{"formula": "FeRuAg₂O₈", "sg": "I-4", "xc": "DFT (r2SCAN)", "volume per atom [Å^3/atom]": 12}
{"formula": "Na₂BiFeO₄", "sg": "P2/m", "xc": "MACE-MPA-0 (machine-learned potential)", "volume per atom [Å^3/atom]": 13}
{"formula": "CuP2CrSe6", "sg": "C2", "xc": "rev-vdW-DF2", "volume per atom [Å^3/atom]": 22}
{"formula": "antifluorite Mg₂C", "case": "+2% uniaxial deformation along [111]", "xc": "PET-OMat-S (machine-learned potential)", "volume per atom [Å^3/atom]": 14}
{"formula": "ordered AlAs₀.₈Sb₀.₂", "sg": "I-4", "case": "+2.25% uniaxial deformation along [001]", "xc": "PET-MAD-S 1.6 (machine-learned potential)", "volume per atom [Å^3/atom]": 24}
{"formula": "Y₂Sc₂InN₅", "sg": "C2/m", "xc": "DFT (r2SCAN)", "volume per atom [Å^3/atom]": 13}
{"formula": "AgAlTiSe₄", "sg": "I-4", "xc": "DFT (r2SCAN)", "volume per atom [Å^3/atom]": 26}
{"formula": "ScBiGa₂O₆", "sg": "P-3", "xc": "MACE-MPA-0 (machine-learned potential)", "volume per atom [Å^3/atom]": 12}
{"formula": "RuRh2In3", "sg": "P4/mmm", "xc": "MACE-MPA-0 (machine-learned potential)", "volume per atom [Å^3/atom]": 17}
{"formula": "WC-type VC", "measured": "VC (Fm-3m): volume = 9.14 Å³/atom (diffraction)", "xc": "hybrid DFT (HSE06)", "volume per atom [Å^3/atom]": 9}
{"formula": "BaAgGa₂", "sg": "Cmcm", "xc": "HSE12s", "volume per atom [Å^3/atom]": 26}
{"formula": "Ti₁₀ON", "sg": "P-1", "xc": "DFT-PBEsol", "volume per atom [Å^3/atom]": 15}